spinel CdAl$_2$S$_4$ by r2SCAN meta-GGA -> volume 19.5 Å³/atom [measured: CdAl2S4 (I-4): volume = 22.82 Å³/atom (diffraction)]
Ba5 O6 Sr1 [#12] by the study of doping limits (r2SCAN+rVV10, against HSE06's band edges) -> n-type doping limit below the conduction-band bottom -0.71 eV, p-type doping limit above the valence-band top 0.18 eV
Cu3 Ge1 Pt4 [#139] by r2SCAN meta-GGA -> magnetic moment 0.00 μB/atom
Er2 Mg1 Se4 [#227] by r2SCAN+rVV10 -> density 5.92 g/cm³, energy above competing phases 4 meV/atom
B2 Fe5 Ge1 [#140] by r2SCAN meta-GGA -> formation energy -0.16 eV/atom
Ag3 Pd4 [#71] by r2SCAN meta-GGA -> adsorption energy of H by r2SCAN -0.59 eV
Co3 W1 (0001) [#187] by r2SCAN meta-GGA (remark: on the first side of (0001), next to Co) -> barrier to splitting adsorbed H2O in r2SCAN 0.75 eV, barrier to splitting gaseous H2O in r2SCAN 0.26 eV, energy of H2O's fragments side by side in r2SCAN -1.54 eV, transition-state energy for splitting H2O in r2SCAN 0.256 eV
VRh [Cmmm] by r2SCAN meta-GGA -> bulk modulus 225 GPa
1T-ZrS$_2$ [#164] by evGW0 -> theoretical band gap 1.96 eV [measured: band gap = 1.68 eV (1T)]
Mo1 Nb17 O36 Ti6 [#1] by r2SCANh -> density 5.42 g/cm³, energy above competing phases 7 meV/atom
Al1 Cu11 Y1 [#12] by r2SCAN meta-GGA -> formation energy -0.13 eV/atom
Cr1 N32 Zr31 [#221] by r2SCAN meta-GGA -> volume 12.0 Å³/atom